Calculated properties

r2SCAN meta-GGA gives the KNF5(11-1) surface (P-1) (remark: perhaps lowered by a distortion) a surface formation energy of 0.20 J m⁻².
r²SCANh gives Cu18Sc17InO36 (P-3m1) a net magnetization of 0.00 μB/atom.
r²SCAN+U predicts that RbAlW2O8 (P-3m1) has a calculated E_g^dir of 5.28 eV and a calculated band gap with SOC of 5.23 eV.
r2SCAN meta-GGA predicts that K2Sn2O3 (I2_13) has a r2SCAN high-frequency relative permittivity of 4.58.
r²SCAN+rVV10 predicts that calcite-type ScBO3 (R-3c) has a net magnetization of 0.00 μB/atom.
r2SCAN meta-GGA predicts that the Ta3Si2(201) surface (P4/mbm) has an electron work function of 4.50 eV.
r2SCAN meta-GGA predicts that the Ag2HgSnS4(001) surface (I-42m) (remark: may be polar) has a surface formation energy of 0.86 J m⁻².
r2SCAN meta-GGA predicts that CuGaGeS4 (I-4) has a bulk elastic modulus of 52 GPa.
the study of adsorption in HSE06 (starting from r²SCAN's structures) gives the zinc-blende AlAs(110) surface (F-43m) an O adsorption energy (HSE06) of 0.41 eV, a S adsorption energy (HSE06) of -0.02 eV and an E_ads(O) − E_ads(S) (HSE06) of 0.43 eV.
r²SCAN+rVV10 gives the perovskite BaHfS3(100) surface a surface formation energy of 0.79 J m⁻².
DFT (PBEsol) gives V6Si5 (Ibam) a shear modulus G of 128 GPa and a Young's modulus of 317 GPa.
RPBE gives the (111) surface of NbSi (Cmcm) (remark: on (111), next to Nb) an activation barrier E_a for dissociating gaseous NH3 on the surface, calculated with the RPBE functional of 0.93 eV, an activation barrier E_a for NH3(ads) dissociation calculated with the RPBE functional of 1.42 eV, an E_TS for NH3 dissociation in RPBE of 0.933 eV and a RPBE dissociative adsorption energy of NH3 (adjacent fragments) of 0.20 eV.
HSE06 hybrid DFT predicts that ZnGaAsS (R3m) has a calculated E_g^dir of 1.92 eV and a calculated band gap with SOC of 1.81 eV.
r2SCAN meta-GGA gives Ti3GeO8 (P2/m) a net magnetization of 0.00 μB/atom.
r2SCAN meta-GGA predicts that ScHf3O (Pm-3m) has a net magnetization of 0.00 μB/atom.
r²SCAN+rVV10 predicts that Cu2HfGa (P6_3/mmc) has a V/N of 14.7 Å^3/atom.
r2SCAN meta-GGA predicts that HgZn3Te4 (Pmn21) has a r2SCAN high-frequency relative permittivity of 8.55.
RPBE gives Mg2Pd5Bi (Pbam) a RPBE adsorption energy of H of -0.62 eV.
DFT (PBEsol) gives 211 MAX phase V2AlC a bulk elastic modulus of 184 GPa. Experiment gives it a bulk modulus of 152 GPa (sound velocities).
r²SCAN+rVV10 gives NaZr4Se8 (R-3m) a formation energy of -1.57 eV/atom.
DFT-LDA gives YPdAu2 (Pmmn) a shear modulus G of 50 GPa and a Young's modulus of 135 GPa.
r2SCAN meta-GGA gives Sc2Co5B4 (Fmmm) a V/N of 10.3 Å^3/atom.
r2SCAN meta-GGA predicts that Ti5Ga3 (I4/mcm) has a V/N of 16.2 Å^3/atom. Measurements on Ti5Ga3 (P63/mcm) find a volume of 16.55 Å³/atom (diffraction).
r2SCAN meta-GGA predicts that Gd3Y13O24 (P1) has a formation energy of -3.84 eV/atom.
r²SCAN+rVV10 gives RbBa4Sb3O (I4/mcm) a formation energy of -1.57 eV/atom.
HSE06 hybrid DFT predicts that Ca3Al2O6 (R-3) has a calculated energy gap of 4.92 eV.
r²SCAN+rVV10 predicts that ZnZr8N4 (I4/m) has a formation energy of -1.30 eV/atom.
HSE06 hybrid DFT predicts that La2IrO6 (P2_1/c) has a calculated E_g^dir of 2.02 eV.
r2SCAN meta-GGA predicts that ZnBe3Si4N8 (P1) (no spin) has a formation energy of -1.26 eV/atom.
r2SCAN meta-GGA predicts that Y15MoPt16P16 (Fmm2) has a V/N of 18.8 Å^3/atom.
r2SCAN meta-GGA predicts that Hf2AlN MAX phase (P6_3/mmc) has a V/N of 15.6 Å^3/atom.
HSE06 hybrid DFT gives GdCuO3 (R-3c) a V/N of 10.8 Å^3/atom.